| formula | symmetry | case | experiment | theory | remark | result |
|---|---|---|---|---|---|---|
| FeMoSe4Cl | P4/nmm | - | - | r2SCAN+rVV10 | - | magnetic moment per atom 0.08 Bohr magnetons per atom |
| Ta2Mn3Al | Cmmm | - | - | PBEsol | - | electronic density of states near the Fermi level (within about 0.2 eV) 0.743 states/eV per atom; spin polarisation near the Fermi level -72.59 %; max. atomic spin moment m_s 0.766 Bohr magnetons |
| MgCoSn2O6 | R3 | - | - | SevenNet-l3i5 (machine-learned potential) | without LO-TO splitting | maximum zone-center phonon frequency (no LO-TO splitting) 582 1/cm |
| beta-magnesium pyrovanadate | - | +3% (001) biaxial strain, out-of-plane dimension fixed | - | r2SCAN+D3(BJ) | - | computed bandgap 3.40 eV |
| Sr8RuPtO12 | R-3 | - | - | MACE-MPA-0 (machine-learned potential) | - | incompressibility 92 GPa |
| C2HgN2 | I-42d | - | - | rVV10 | - | directional harmonic mean hole mass ⟨1/m_h*⟩⁻¹ 2.493 m_e |
| CaMg6Lu | P-6m2 | - | - | r²SCAN | - | incompressibility 38 GPa |
| ZrPd6Ga | Amm2 | +1.5% isotropic strain within the (001) plane | - | HISS | - | computed bandgap 0.00 eV |
| Cu2TiSe2Te | Imm2 | - | - | PBEsol | - | enthalpy of formation -0.40 eV atom⁻¹ |
| WMoIr2Co4 | Amm2 | +1% isotropic strain within the (001) plane | - | MGGAC | - | computed bandgap 0.00 eV |
| IrPtAg2Al4 | P4mm | uniaxial strain ε = +3% along [100] | - | MS-PBEl | - | electronic density of states near the Fermi level (within about 0.2 eV) 0.312 states/eV per atom; elastic strain energy 1.347 meV atom⁻¹; applied uniaxial stress (σ > 0 for tension) 0.881 GPa |
| LiTlGeF6 | F-43m | - | - | PBEsol | - | wavenumber of the lowest-lying optical phonon at the Brillouin zone centre (negative if imaginary) 86.18 1/cm; average ε_∞ 2.518; orientationally averaged refractive index in the long-wavelength limit 1.587; n_e − n_o 0.000 |
| MnPt2 | C2/m | - | - | SevenNet-0 (machine-learned potential) | - | enthalpy of formation -0.30 eV atom⁻¹ |
| SbIr7 | Fm-3m | - | - | r²SCAN | - | Debye temperature from elastic wave velocities 396.2 K |
| Ba2HfTaO6 | P4/mmm | -2% isotropic strain within the (110) plane | - | MACE-MPA-0 (machine-learned potential) | - | elastic strain energy 11.94 meV atom⁻¹; average in-plane stress (tensile positive) -6.917 GPa |
| FeIr2 | P-3m1 | 120° spiral spin structure | - | PBEsol | - | magnetic moment per atom 0.00 Bohr magnetons per atom |
| RbAlSe2O8 | P-3m1 | under 8 GPa pressure | - | LDA | - | computed lowest direct bandgap 3.302 eV |
| Fe7Pt | P4/mmm | - | - | PBEsol | - | unit cell dimension a 4.048 Å; lattice parameter c 5.760 Å; volumetric mass density 10.31 g/cm³; mean nearest-neighbor separation 2.464 Å |
| Ni4S | I-42m | on the lattice of Pd4S | - | r²SCAN | - | magnetic moment per atom 0.41 Bohr magnetons per atom |
| FeCo2Pt5 | Amm2 | - | - | r²SCAN | - | electronic density of states near the Fermi level (within about 0.4 eV) 0.710 states/eV per atom; spin polarisation near the Fermi level -42.70 %; max. atomic spin moment m_s 3.467 Bohr magnetons; E − E(Cmmm ordering) -10.80 meV atom⁻¹ |
| PuGe2 | C2/c | uniaxial strain ε = +2.25% along [001] | - | LDA | doubtful: the cells may differ in a second way, such as a distortion that only some of them made, so their differences needn't come from the stated change | electronic density of states near the Fermi level (within about 0.4 eV) 2.200 states/eV per atom |
| Pt3Ir2Al | Cmmm | - | - | r²SCAN | - | Debye temperature from elastic wave velocities 296.2 K |
| RbLi2BrCl2 | Immm | - | - | PBEsol | - | isotropic shear modulus μ (Hill approximation) 11.41 GPa; aggregate Young's modulus Y (VRH) 29.34 GPa; polycrystalline Poisson's ratio ν (Hill average) 0.286; polycrystalline longitudinal elastic wave velocity v_l 3.620 km/s; transverse elastic wave velocity in the polycrystal 1.981 km/s |
| WSiO4 | Pmm2 | ordered Pmm2 structure with 40% unlike-atom pairs | - | r²SCAN | - | electronic density of states near the Fermi level (within about 0.4 eV) 0.221 states/eV per atom |
| Al8AsP3Sb4 | C2 | - | - | r²SCAN | - | enthalpy of formation -0.45 eV atom⁻¹ |
| Mg3WN4 | C2/m | -0.5% isotropic strain within the (001) plane | - | HSE06 | - | electron band mass 1.17 m_e |
| ε-Cu3Sn | Pmmn | applied [010]–[100] shear of +3% | - | r²SCAN | - | electronic density of states near the Fermi level (within about 0.2 eV) 0.257 states/eV per atom; elastic strain energy 2.586 meV atom⁻¹; shear stress τ 1.900 GPa |
| CTe2 | R-3m | - | - | AFQMC | - | cohesion energy 2.920 eV atom⁻¹ |
| stannite Cu2ZnGeSe4 | I-42m | - | volume = 21.73 Å³/atom (diffraction) | PBEsol | - | volume 21.5 A^3/atom |
| Mg3Sc4Al | P4/mmm | - | - | HSE06 | - | enthalpy of formation -0.17 eV atom⁻¹ |
| Mg2VO3 | C2/m | - | - | rMS-RPBEl | - | magnetic moment per atom 0.00 Bohr magnetons per atom |
| Ti4N3 | I4/mmm | under 10 GPa pressure | - | PBEsol | - | volume 10.2 A^3/atom |